Computed values

crystal, symmetry, method, remark, result, measured
Cs2KNiF6, "Fm-3m, no. 225", r2SCAN meta-GGA, the magnetic order is undecided, total magnetic moment per atom 0.10 μB per atom, -
RbKPb2S3, "Cc, no. 9", r2SCAN+rVV10, -, B_0 14 GPa, -
LiNiAsO4, "Imma, no. 74", r2SCAN+U, -, total magnetic moment per atom 0.00 μB per atom, -
KBF4, "P-43m, no. 215", HSE06 hybrid DFT, -, theoretical smallest direct gap 9.68 eV; mass per unit volume 2.13 g/cm^3; signed distance to the hull of all other phases (positive above) 46 meV/atom, "KBF4 (orthorhombic, Pnma): density 2.498 g/cm³ (293 K)"
CaMn6P4, "P-6m2, no. 187", DFT (PBE), -, atomic volume 12.8 Å3/atom, -
SrRu6As4, "P-6m2, no. 187", DFT (PBE), -, total magnetic moment per atom 0.00 μB per atom, -
Ti8Ni9Ge2, "P-6m2, no. 187", r2SCAN meta-GGA, -, heat of formation -0.46 eV/atom, -
Ag3Hg2In3Te8, "P-4, no. 81", r2SCAN+rVV10, -, atomic volume 33.8 Å3/atom, -
GdOsSi3, I4mm, r2SCAN meta-GGA, -, total magnetic moment per atom 0.00 μB per atom, -
CuVSe3, "Pnma, no. 62", r2SCAN+D4, the magnetic order is undecided, total magnetic moment per atom 0.00 μB per atom, -
LiNiO2, "I41/amd, no. 141", a study of an altermagnet's splitting in HSE06 (with r2SCAN+U's k-mesh correction), from a coarse k-mesh, average altermagnetic splitting ⟨ΔE⟩ from HSE06 0.024 eV, -
CsNaBe2F6, "I4/mmm, no. 139", r2SCAN meta-GGA, -, heat of formation -3.33 eV/atom, -
Li3NiF5, "Cm, no. 8", r2SCAN+U, -, largest local moment 1.73 Bohr magnetons; μ_0M 0.00 T; E(lowest non-FM order) − E(FM) -20.4 meV per magnetic atom, -
Ti5Se4S2Cl8, "P-1, no. 2", r2SCAN+rVV10, -, mass per unit volume 3.02 g/cm^3; signed distance to the hull of all other phases (positive above) 28 meV/atom; cohesion energy 4.36 eV/atom, -
NiCoO2, "P4/mmm, no. 123", r2SCAN meta-GGA, -, theoretical energy band gap 1.24 eV, -
InF3, "R-3c, no. 167", HSE06 hybrid DFT, -, theoretical energy band gap 6.51 eV, band gap 8.2 eV
β-Mg3As2, -, DFT (PBEsol), -, electron–phonon contribution to dE_g/dT near 300 K (lattice held fixed) -0.108 meV/K; ε_∞ (PBEsol) 11.8; PBEsol static relative permittivity ε_r 25.0; average polar phonon energy (PBEsol) 31 meV, -
Fe5V3O12, "R3, no. 146", r2SCAN+U, -, heat of formation -2.00 eV/atom, -
SiN, Cmc21, derived from the RPA on formation and cohesion (on PBEsol's orbitals), -, formation energy per nitrogen atom in the random phase approximation -1.73 eV, -
Be6As3P, "P42/nmc, no. 137", r2SCAN meta-GGA, -, heat of formation -0.21 eV/atom, -
HeLiBr, "P63mc, no. 186", r2SCAN+D4, -, atomic volume 18.5 Å3/atom, -
LuGe, Pnma, r2SCAN meta-GGA, -, total magnetic moment per atom 0.00 μB per atom, -
CeMn4Al8, I4/mmm, r2SCAN meta-GGA, -, theoretical energy band gap 0.00 eV, -
Ba2CoPtO6, "Amm2, no. 38", r2SCAN+U, -, mass per unit volume 7.49 g/cm^3; signed distance to the hull of all other phases (positive above) 72 meV/atom; electronic DOS g(E_F) 0.48 per eV per atom, -
Ba2MgOsO6, "Fm-3m, no. 225", r2SCAN meta-GGA, -, largest local moment 0.90 Bohr magnetons; μ_0M 0.18 T; abs((N_↑ − N_↓)/(N_↑ + N_↓)) at E_F 100 %; E(lowest non-FM order) − E(FM) 20 meV per magnetic atom, -
CsPtAlO4, "Pmmn, no. 59", r2SCAN+rVV10, -, mass per unit volume 6.58 g/cm^3; signed distance to the hull of all other phases (positive above) -28 meV/atom; cohesion energy 5.09 eV/atom, -
Ra2AcNbO6, P21, HSE06 hybrid DFT, -, heat of formation -2.93 eV/atom, -
ZnHfNb2O8, P2, HSE06 hybrid DFT, -, theoretical energy band gap 4.93 eV, -
PbCdS2, "R-3m, no. 166", r2SCAN meta-GGA, -, heat of formation -0.69 eV/atom, -
BaNbO2N, P3121, DFT (PBE), -, theoretical energy band gap 1.21 eV, "BaNbO2N (alloy, Pm-3m): band gap 1.8 eV (optical absorption edge)"
RbCoMn3O8, "Cm, no. 8", r2SCAN+rVV10, -, heat of formation -2.00 eV/atom, -
RbTlO2, R-3m, HSE06 hybrid DFT, -, theoretical smallest direct gap 2.16 eV, -